First-principles data

Tl (Cmcm) by PBEsol => theoretical bandgap 0.00 eV [experimental value: Tl (hexagonal): band gap = 0 eV (metallic, no gap)]
ordered GaP0.5As0.5 (Pmn21) by r²SCAN => theoretical bandgap 1.63 eV [experimental value: GaP0.5As0.5 (alloy, F-43m): band gap = 2.0 eV (300 K)]
BP (P63/mmc), nanosheet, 1 layer thick by HSEsol => theoretical bandgap 1.34 eV [experimental value: bulk BP (phase not stated): band gap = 2.1 eV (indirect, approximate)]
NiFe (C2/m), (1 0 0) surface, 4.1-Å-thick slab by PBEsol => theoretical bandgap 0.00 eV
GaSb, (110) film, about 13 Å thick, with N for the outermost Sb by PBE => theoretical bandgap 0.00 eV
Sn2GeS2Se3Te, sheet by HSE06 => theoretical bandgap 0.00 eV
Cs2In2Br3F3 (R3m) by PBEsol => theoretical bandgap 2.41 eV
NbSnS4 (C2/m), sheet, 2 layers by optB88-vdW => theoretical bandgap 0.00 eV
MgScGe2 (Amm2) by PBE => theoretical bandgap 0.00 eV
ordered Ga0.25Al0.75N (Pm) by r²SCAN => theoretical bandgap 4.20 eV [experimental value: Ga0.25Al0.75N (alloy, wurtzite, P63mc): band gap = 5.25 eV (film, 300 K, deep-UV photoluminescence)]
SnHfGeSiO8 (Pm) by HSE06 => theoretical bandgap 3.85 eV
ZnWO4 (P2/c) by HSE06@PBE => theoretical bandgap 4.67 eV
ScBS3 (R-3c) by B3LYP => theoretical bandgap 2.76 eV
LiGaS2, (11-20) film, about 8 Å thick (on the ordered crystal's own axes), with Se for the outermost S by PBE0@PBE => theoretical bandgap 3.77 eV
SiGe2N4 (P21/m), (0 1 0) surface, 6.0-Å-thick slab by r²SCAN => theoretical bandgap 1.76 eV
Hf2Zr4TiNbO16 (Imm2) by WC => theoretical bandgap 0.00 eV
PbSnSSe (R3m), (11-20) surface, 6.4-Å-thick slab by r²SCAN => theoretical bandgap 0.55 eV
AlInPSb (Cm) by PBE0 => theoretical bandgap 1.85 eV
La3YO6 (Pm) by HSE06 => theoretical bandgap 5.34 eV
A-type Sc2O3, (0001) surface, 11.1-Å-thick slab by HSE06 => theoretical bandgap 5.67 eV [experimental value: bulk Sc2O3 (Ia-3): band gap = 5.9 eV (single crystal)]
Ti2CO2 (I-4m2) by LDA => theoretical bandgap 0.79 eV
K2AgAs (Cmcm) by revPBE => theoretical bandgap 1.00 eV
BAlAsBi (R3m), (11-20) surface, 7.9-Å-thick slab by HSE06@PBE => theoretical bandgap 1.00 eV
Ga2AlAs3 (Cmc21), (0 1 0) surface, 10.4-Å-thick slab by LDA => theoretical bandgap 1.13 eV
Li3Zn2SbO6 (C2/m), (0 1 0) surface, 9.2-Å-thick slab by PBE0@PBE => theoretical bandgap 4.82 eV
CdZnSSe (P3m1), (11-20) surface, 8.2 Å film by HSE06 => theoretical bandgap 2.78 eV [experimental value: Cd0.5Zn0.5S0.5Se0.5 (wurtzite, P63mc): band gap = 2.43 eV (film, 300 K, optical transmission)]
4H-Ge (P63/mmc), (0001) surface, 13.4 Å film, hydrogen-capped by PBE (remark: doubtful: the gap is so narrow that the bands may be crossed or inverted) => theoretical bandgap 0.14 eV
Ru3IrO8 (P2/m) by revPBE => theoretical bandgap 0.00 eV
YAlO3, (11-20)-oriented slab, ~11 Å thick, indexed on the ordered crystal's axes by LDA => theoretical bandgap 3.95 eV
ZnSnPAs (Cc) by HSE03 => theoretical bandgap 0.81 eV
Ruddlesden-Popper Ba2PbO4 (I4/mmm) by PBEsol => theoretical bandgap 1.38 eV [experimental value: band gap = 1.7 eV (tetragonal, powder)]
ordered Cd0.2Zn0.8O (Cm) by PBE+D4 => theoretical bandgap 0.32 eV